compound  space group  system  experiment  functional  result
Cs$_{2}$RbHf$_{3}$Ge$_{3}$SbO$_{16}$  Cm, No. 8  gap: HSE06, wavelength: 589, thickness: 500  -  r2SCAN with independent particles and HSE06's gap, at long wavelengths  long-wavelength refractive index (IPA) 1.62; static birefringence Δn (IPA) 0.009
CaYHf2N4  Imma  -  -  r2SCAN, from the optical spectrum  free-carrier plasma frequency ω$_{p}$ 4.90 eV
Ir$_{2}$SnSb(100) surface  Pmc2$_{1}$, No. 26  -  -  r2SCAN  surface energy σ 1.55 J m⁻²
In2Te5(I)  Cc  (010) surface  -  r2SCAN+rVV10  surface energy σ 0.32 J m⁻²
Cs$_{2}$P$_{4}$O$_{11}$  P2$_{1}$2$_{1}$2, No. 18  -  -  HSEsol  formation energy per atom -2.31 eV atom⁻¹
GaN3  P-43m  -  -  HSE06  net magnetic moment μ 0.00 μB per atom
ordered Cs$_{1.5}$K$_{0.5}$HfO$_{3}$  Ama2, No. 40  -  -  r2SCAN  bulk modulus 48 GPa
LiCaAlSb$_{2}$  P3m1, No. 156  -  -  HSE06  V/N 26.2 Å³/atom
boron nitride (BN)  Imm2, No. 44  -  -  DD-RSH-CAM  calculated DD-RSH-CAM direct–fundamental gap difference E$_{g}$,dir − E$_{g}$ 0.01 eV
K$_{2}$BaCu$_{2}$O$_{3}$  Amm2, No. 38  temperature: 300  -  Boltzmann equation in the hybrid HSE06  average κ$_{L}$ at 300 K (HSE06, BTE) 1.47 W/(m K); HSE06-BTE phonon thermal conductivity at 300 K, minimised over all directions 1.22 W/(m K); max/min LTC anisotropy at 300 K (DFT-HSE06 + BTE) 1.43; mean phonon Γ/ω (HSE06, 300 K) 3.6 %; relative coherence contribution to the lattice thermal conductivity at 300 K (HSE06) 20 %
(S$_{6}$)(As$_{4}$O$_{6}$)  R-3m, No. 166  (10-14) surface plane  -  r2SCAN+rVV10  ionization energy 6.16 eV
thorium tetraboride (ThB$_{4}$)  P4/mbm, No. 127  -  density = 8.45 g/cm³ (ThB4 type, theoretical, from lattice), cohesive energy = 6.38 eV per atom (tetragonal, atomization energy from thermochemical data at 298 K)  r2SCAN  density 8.42 g/cc; energy above the lowest-energy combination of other phases -137 meV per atom; E$_{coh}$ 6.79 eV atom⁻¹; Fermi-level density of states 0.21 per eV per atom
BeSiS$_{3}$  C222$_{1}$, No. 20  temperature: 300  -  r2SCAN  lattice thermal conductivity along the most conductive direction at 300 K (BTE, r2SCAN) 27.30 W/(m K); isotope-pure κ$_{ph}$ at T = 300 K, averaged over directions (BTE, r2SCAN) 24.00 W/(m K); four-phonon contribution to the total scattering rate of heat-carrying phonons at 300 K (BTE, r2SCAN) 4.7 %; thermal-conductivity-weighted median phonon mean free path at 300 K from r2SCAN BTE calculations 99.8 nm; κ$_{lat}$ along the a axis at 300 K from the phonon Boltzmann equation in r2SCAN 16.39 W/(m K); b-axis κ$_{l}$ at T = 300 K obtained by solving the BTE with the r²SCAN functional 26.58 W/(m K)
LiAgTe  F-43m, No. 216  -  -  r2SCAN+rVV10  G 15 GPa; E 41 GPa
sodium disilicate (Na$_{2}$Si$_{2}$O$_{5}$)  P2$_{1}$, No. 4  -  Na2Si2O5 (amorphous): shear modulus = 22.9 GPa, Young's modulus = 60.3 GPa  r2SCAN  G 36 GPa; E 86 GPa
Sr$_{3}$Mg$_{2}$CdZn$_{3}$Sb$_{6}$  P3m1, No. 156  -  -  r2SCAN  V/N 28.9 Å³/atom
TiW$_{2}$Os  F-43m, No. 216  -  -  r2SCAN  calculated bandgap energy 0.00 eV
molybdenum disulfide (MoS$_{2}$)  R-3m, No. 166  -  -  G₀W₀@r2SCAN (with r2SCAN's spin-orbit coupling added)  calculated lowest direct G₀W₀ quasiparticle gap including SOC 2.01 eV; calculated energy of the minimum direct gap above E$_{g}$ in G₀W₀ with SO coupling 0.59 eV
RbTlCdSe$_{3}$  Cmcm, No. 63  -  -  r2SCAN+rVV10  net magnetic moment μ 0.00 μB per atom
CsBi(CO$_{3}$)$_{2}$  P-1, No. 2  -  -  rev-vdW-DF2  density 5.19 g/cc; energy above the lowest-energy combination of other phases -34 meV per atom
IrTa$_{3}$O$_{9}$  P6$_{3}$22, No. 182  -  -  r2SCANh, of the electrons alone, at long wavelengths  optical anisotropy Δn 0.141; refractive index n 2.411
lithium peroxide (Li$_{2}$O$_{2}$)  Pnnm, No. 58  -  Li2O2 (P63/mmc): volume = 8.47 Å³/atom (diffraction)  r2SCAN  V/N 8.9 Å³/atom
CrIr$_{2}$V$_{3}$O$_{12}$  Imm2, No. 44  -  -  r2SCAN+U  average sound velocity v$_{m}$ 3.36 km s⁻¹; maximum speed of sound in any direction 6.33 km s⁻¹; minimum sound velocity over all directions 2.58 km s⁻¹; characteristic acoustic impedance of the polycrystalline material 33.1 MRayl; minimum lattice thermal conductivity at 300 K (Cahill model) 1.07 W/(m K)
NbVO5  Cc  -  -  r2SCAN+U, at 0 K, by one route  spontaneous polarization P$_{s}$ 28.8 μC cm⁻²